Calculations on NTiW (Imma, orthorhombic) with DFT-r2SCAN yield a lattice constant a of 4.217 Å, a lattice constant b of 4.283 Å, a lattice constant c of 7.940 Å, a density of 11.38 g/cm³ and a mean distance to the nearest neighbour of 2.080 Å.

Calculations on CsF6LiPd (P312, trigonal) with DFT-PBEsol yield a volume of 17.5 Å³/atom.

With OFR2, we obtain for NbNi2 (Fd-3m, cubic) a density of states within about 0.2 eV of the Fermi level of 1.708 states/eV per atom.

Calculations on Sr3SSe2 (P-3m1) with DFT (LDA) yield a hole mass (harmonic mean over directions) of 0.449 m_e, a shear modulus (Hill average) of 32.97 GPa, a Young's modulus (Hill average) of 81.87 GPa, an elastic constant C11 of 94.10 GPa and an elastic constant C12 of 27.08 GPa.

With HSE06+BSE, we obtain for LaBiAl2O6 (Imm2) (-3% uniaxial strain along [100]) a refractive index at 589 nm with excitons of 2.357.

With PBEsol+D3(BJ), we obtain for orthorhombic S2Si (Ibam, orthorhombic) (uniaxial [100] strain of +1.5%) (remark: doubtful: it relaxed to a cell whose proportions differ from the given one's by over 8%) a volume of 22.0 Å³/atom. In the lab, unstrained S2Si (Ibam) shows a volume of 24.65 Å³/atom (diffraction).

With SevenNet-0 (machine-learned potential), we obtain for Al5As5GaSb (P3m1, trigonal) (-1.5% (0001) biaxial strain) an energy relative to the unstrained cell of 4.260 meV/atom and a mean in-plane stress, positive in tension of -1.887 GPa.

Calculations on Ba2CuSe3 (Immm, orthorhombic) with MACE-MPA-0 (machine-learned potential) yield an energy of formation of -1.37 eV/atom.

Calculations on GaAl2P2As (P3m1) (+0.75% biaxial strain in the (0001) plane) with M06-SX yield a calculated smallest direct gap of 2.549 eV.

With PET-OMat-S (machine-learned potential), we obtain for GaAl5P6 (P-4m2) (at 4 GPa) a mean lattice thermal conductivity at 300 K of 44.73 W/(m K), a lattice thermal conductivity across the c axis at 300 K of 49.60 W/(m K), a lattice thermal conductivity along the c axis at 300 K of 34.99 W/(m K) and a mean lattice thermal conductivity at 300 K with a single isotope of each element of 45.37 W/(m K).

With rev-vdW-DF2, we obtain for SrSe3 (Pc) a hole mass (harmonic mean over directions) of 0.142 m_e.

Calculations on MoNbS3Se (P3m1, trigonal) with HSE06+D3(BJ) yield a volume of 17.9 Å³/atom.

With DFT-r2SCAN, we obtain for Fr6SSeTe2 (P3, trigonal) an energy of formation of -1.14 eV/atom.

Calculations on HgMg5O6 (Amm2, orthorhombic) with DFT-PBEsol yield a lowest optical phonon at the zone centre (negative if imaginary) of 18.21 cm⁻¹.

With SCAN+rVV10, we obtain for Al2SSeTe (Cc, monoclinic) a volume of 26.3 Å³/atom.

Calculations on CaNSb (P21/m, monoclinic) with DFT-HSE06 (remark: without LO-TO splitting) yield a top optical phonon of 644 cm-1.